DFT results

compound & symmetry & case & theory & V/N [Å³ per atom] & experimental value \\
\hline
YIn3N4 & P2/m & - & r²SCAN & 15.4 & - \\
NdKP$_4$O$_{12}$ & P2$_1$, no. 4 & - & r2SCAN0 & 13.6 & volume = 13.72 Å³/atom (diffraction) \\
YNbF6 & C2/m & - & r²SCAN & 15.3 & - \\
BiAgCu & P$\bar{1}$, no. 2 & non-spin-polarized & r2SCAN+rVV10 & 21.3 & - \\
SnMgSb$_2$ & I$\bar{4}$2d, no. 122 & - & r2SCAN+rVV10 & 34.3 & - \\
LiVMoO6 & Cm & - & r2SCAN+rVV10 & 11.4 & - \\
Sn$_2$NiO$_5$ & Cc, no. 9 & - & r2SCAN+U+rVV10 & 11.7 & - \\
CsFeO2 & P42/ncm & - & r2SCAN+U & 20.1 & - \\
In$_2$MgS$_4$ & P2/m, no. 10 & - & r2SCAN+rVV10 & 20.9 & In2MgS4 (Fd-3m): volume = 21.80 Å³/atom (diffraction) \\
SrV2O4Se2 & P1 & - & r2SCAN+U & 16.5 & - \\
InGe$_3$N$_5$ & P2$_1$, no. 4 & - & r²SCAN & 12.9 & - \\
SnAuMnNbSi & Cm, no. 8 & - & r²SCAN & 18.9 & - \\
PdGd$_4$O$_7$ & C2/m, no. 12 & - & r²SCAN & 13.8 & - \\
Y$_2$C$_3$Sb & Cm, no. 8 & - & r2SCAN+rVV10 & 18.2 & - \\
Cr6Ga2GeCN2 & R-3m & - & r²SCAN & 12.0 & - \\
Ta$_2$Sc$_2$N & P$\bar{1}$, no. 2 & - & r²SCAN & 16.8 & - \\
AlInBaSi & Cm, no. 8 & - & r²SCAN & 27.0 & - \\
Fe$_{17}$Mn$_6$O$_{32}$ & P$\bar{1}$, no. 2 & - & r2SCAN+U & 11.1 & - \\
PtNiGeO$_5$ & Pc, no. 7 & - & r2SCAN+U & 12.0 & - \\
clausthalite (PbSe) & - & - & r2SCAN+rVV10 & 28.9 & volume = 28.67 Å³/atom (298 K, diffraction) \\
Cr2CoGa & P4/mmm & - & r²SCAN & 12.6 & - \\
SbSiSe$_4$ & P$\bar{1}$, no. 2 & - & r2SCAN+rVV10 & 29.1 & - \\
Zr$_7$N$_8$ & P$\bar{1}$, no. 2 & - & r²SCAN & 12.7 & - \\
Fe2InO4 & Cm & - & r2SCAN+U & 12.1 & - \\
MnCoGe4 & I4/m & - & r²SCAN & 15.1 & - \\
Ti2CuSn & I4/mmm & no spin & r²SCAN & 16.4 & - \\
Au6Sb & R-3 & no spin & r2SCAN+rVV10 & 18.2 & - \\
GaZr2MoN5 & P1 & - & r²SCAN & 12.3 & - \\
Al$_5$Ca$_2$F$_{19}$ & C2/m, no. 12 & - & r²SCAN & 12.1 & - \\
FeCoHoCl$_7$ & P$\bar{1}$, no. 2 & - & r2SCAN+U+rVV10 & 25.5 & - \\
MnNiS$_2$ & P3m1, no. 156 & - & r2SCAN+rVV10 & 17.2 & - \\
BaSc2O4 & Fd-3m & - & r²SCAN & 15.0 & BaSc2O4 (C2/c): volume = 14.05 Å³/atom (diffraction) \\